orthorhombic SrF₂ by revPBE+D3(BJ) -> volume 15 A^3/atom; vs measured: SrF2 (Fm-3m): volume 15.54 Å³/atom (diffraction)
titanium platinum nickel silicide TiPtNi₂Si₄ (Pm, No. 6) by PET-OMat-S (machine-learned potential) (remark: doubtful: it relaxed to a cell whose proportions differ from the given one's by over 8%) -> volume 14 A^3/atom
ordered Sn₀.₂₅Ge₀.₅₆₂₅Si₀.₁₈₇₅ (Cm, No. 8), -3% biaxial strain in the (100) plane by HSE -> calculated E_g^dir 0.290 eV
BaH2GeO4 (I-42d) by HSE06@PBE -> calculated E_gap 6.1 eV
w-BN (P6₃mc, No. 186), +1.6% biaxial strain in the (10-10) plane, other dimensions held by non-SCC DFTB (tight binding) -> strain energy 7.008 meV per atom, mean biaxial stress (tension positive) 10.54 GPa
TiVSiGe (Pmm2, No. 25) by BLYP -> calculated E_gap 0.0 eV
zinc-blende GaBi, at 1 GPa by DFT-LDA -> volume 31 A^3/atom
Fe-Co-Pt-Ni compound FeCo₂Pt₃Ni₂ (P4mm, No. 99) by GGA-PBEsol -> unit cell dimension a 2.662 Å, unit-cell parameter c 14.09 Å, density ρ 14.58 g cm⁻³, mean distance to the closest neighbouring atom 2.549 Å
barium strontium zirconium oxide BaSrZr₂O₆ (R3m, No. 160) by GGA-PBEsol -> volume 14 A^3/atom
zirconium tantalum tungsten carbide ZrTaWC₃ (P3̄m1, No. 164), -0.8% uniaxial strain along [1-100] by rSCAN -> electronic density of states near the Fermi level (within about 0.4 eV) 0.306 states/eV per atom
TiV2NbSi8 (Pmm2) by GGA-PBE -> volume 14 A^3/atom
Rh3Si2 (P-3m1), +1.5% biaxial strain in the (10-10) plane by GGA-PBEsol -> volume 14 A^3/atom
Na₃Cl₂F (I4/mmm, No. 139) by GGA-PBEsol (remark: without LO-TO splitting) -> top zone-centre optical mode 285 cm^-1
scandium indium gallium oxide ScInGa₂O₆ (R3, No. 146), +2.4% biaxial strain in the (0001) plane by GGA-PBEsol -> calculated E_gap 2.2 eV
HfSiC₂ (R3m, No. 160), +2% biaxial strain in the (0001) plane by GGA-PBEsol -> lattice strain perpendicular to the (0001) planes -1.093 %
YSc2N3 (Cmcm), -2.25% uniaxial strain along [010], other dimensions held by DFT-LDA -> hole effective mass (harmonic mean over directions) 0.337 m_0
GaAl7N8 (P4/mmm) by HSE06@PBE -> calculated E_gap 4.0 eV
lead barium zirconium oxide PbBaZr₂O₆ (P4/mmm, No. 123), +2% uniaxial strain along [100], other dimensions held by r²SCAN -> mean distance to the closest neighbouring atom 2.269 Å, minimum distance from Zr to its nearest neighbors 2.069 Å, longest Zr bond length in the first coordination shell 2.134 Å
hafnium niobium oxide HfNbO₄ (P4̄m2, No. 115), -4.5% uniaxial strain along [100] by GGA-PBE -> electronic density of states near the Fermi level (within about 0.2 eV) 0.687 states/eV per atom
ScGaB₂N₄ (Amm2, No. 38), +1% uniaxial strain along [010] by GGA-PBEsol -> unit cell dimension a 2.863 Å, lattice parameter b 5.705 Å, unit-cell parameter c 8.808 Å, density ρ 4.440 g cm⁻³, mean distance to the closest neighbouring atom 1.720 Å, minimum distance from B to its nearest neighbors 1.594 Å
Bi₆SSe₂Te₆, two-dimensional crystal by HSE (remark: doubtful) -> E_vac − E_CBM 4.3 eV
CaFeZn (Pmc21) by GGA-PBE -> unit cell dimension a 3.788 Å, lattice parameter b 8.775 Å, unit-cell parameter c 7.522 Å
SbTaAs₂I₂ (P6̄m2, No. 187) by GGA-PBEsol -> electronic density of states near the Fermi level (within about 0.2 eV) 0.722 states/eV per atom
ordered In₀.₂₅Ga₀.₇₅P (R3m, No. 160), -3% biaxial strain in the (0001) plane by PET-OMAD-S (machine-learned potential) -> strain energy 20.13 meV per atom, mean biaxial stress (tension positive) -5.245 GPa